Computed values

GeSi7C2 [Imm2, No. 44] / SevenNet-0 (machine-learned potential) / volume per atom: 15.6 Å³ per atom
SnBiO4 (tin bismuth oxide) [I-4m2, No. 119] / optB88-vdW / volume per atom: 16.6 Å³ per atom
wurtzite InAs / DFT-PBEsol / volume per atom: 28.2 Å³ per atom; vs experimental value: InAs (F-43m): volume = 27.79 Å³/atom (diffraction)
Pb4Sn3S7 (lead tin sulfide) [Imm2, No. 44] / PET-OMat-S (machine-learned potential) / volume per atom: 26.2 Å³ per atom